Calculated properties

GGA-PBE predicts that NbZr2O6 (P-3m1) has an atomic volume of 10.9 A^3/atom. RPBE predicts that tetragonal ScSn₂BiO₆ (No. 123) has an atomic volume of 15.3 A^3/atom. GGA-PBEsol gives AgAu2Sb2 (I4/mmm) an atomic volume of 22.2 A^3/atom. SevenNet-0 (machine-learned potential) gives monoclinic AgCu₅Sn₂ (No. 6) (-0.5% biaxial strain in the (001) plane) an atomic volume of 15.3 A^3/atom. PET-OMat-S (machine-learned potential) predicts that monoclinic Zr₂TiMoSi₈ (No. 3) (+1% uniaxial strain along [100]) has an atomic volume of 15.3 A^3/atom. r2SCAN+rVV10 predicts that hexagonal LaPt₃Ga₂ (No. 191) (+2% biaxial strain in the (0001) plane) has an atomic volume of 18.6 A^3/atom. r2SCAN meta-GGA gives MnS (Fm-3m) (remark: not the ground state) an atomic volume of 17.8 A^3/atom. In the lab, it shows a volume of 17.82 Å³/atom (diffraction). r2SCAN meta-GGA predicts that trigonal ordered Ge₀.₆₂₅Si₀.₃₇₅ (No. 156) (+1.5% biaxial strain in the (0001) plane) has an atomic volume of 22.2 A^3/atom. GGA-PBE predicts that Ta₃AlC₂ MAX phase (+1% uniaxial strain along [1-100]) has an atomic volume of 13.5 A^3/atom. In the lab, unstrained Ta3AlC2 (P63/mmc) shows a volume of 13.32 Å³/atom (293 K, diffraction). PBE+D3(BJ) gives beta-trimagnesium diarsenide (+1% biaxial strain in the (10-10) plane) an atomic volume of 21.3 A^3/atom. Experiment gives unstrained Mg3As2 (Pn-3m) a volume of 22.70 Å³/atom (diffraction). PBE+U gives triclinic RbCuMnF₆ (No. 2) an atomic volume of 16.2 A^3/atom. PBEsol+D3(BJ) gives zinc-blende GaP (F-43m) an atomic volume of 20.1 A^3/atom. Experimentally, it has a volume of 20.24 Å³/atom (diffraction). GGA-PBE predicts that orthorhombic Ho₃Fe₄Ga₂Si₂ (No. 71) has an atomic volume of 16.9 A^3/atom. PET-OMat-S (machine-learned potential) gives rhombohedral ordered Ga₀.₂Al₀.₈As (No. 160) (+0.5% biaxial strain in the (11-20) plane) an atomic volume of 23.8 A^3/atom. DFT-LDA gives trigonal NbReS₂Se₂ (No. 156) an atomic volume of 18.5 A^3/atom. GGA-PBE gives orthorhombic ordered Sn₀.₁Ge₀.₉ (No. 44) (-3% biaxial strain in the (100) plane) an atomic volume of 24.0 A^3/atom. PET-OMat-S (machine-learned potential) gives orthorhombic TaTiSi₂ (No. 65) (-2% biaxial strain in the (001) plane) an atomic volume of 15.1 A^3/atom. r2SCAN meta-GGA gives tetragonal zirconium disilicide (No. 139) an atomic volume of 16.4 A^3/atom. Experiment gives ZrSi2 (Cmcm) a volume of 16.71 Å³/atom (diffraction). PET-OMat-S (machine-learned potential) predicts that cubic chromium disulfide (No. 227) (+1.5% biaxial strain in the (001) plane) has an atomic volume of 18.1 A^3/atom. GGA-PBE predicts that monoclinic RuNiGe₂ (No. 4) (+1.5% biaxial strain in the (010) plane) has an atomic volume of 14.0 A^3/atom. SevenNet-l3i5 (machine-learned potential) gives rhombohedral HgSnCO (No. 160) an atomic volume of 17.3 A^3/atom. PET-OMat-S (machine-learned potential) gives tetragonal tungsten hemiboride (No. 140) an atomic volume of 12.4 A^3/atom. In experiments on it, the volume is 12.26 Å³/atom (diffraction). MACE-MPA-0 (machine-learned potential) predicts that orthorhombic ordered In₀.₅Ga₀.₅Te (No. 23) (+2% biaxial strain in the (010) plane) has an atomic volume of 31.9 A^3/atom. PET-OMat-S (machine-learned potential) predicts that Mn3FeSi4 (R3) has an atomic volume of 11.4 A^3/atom.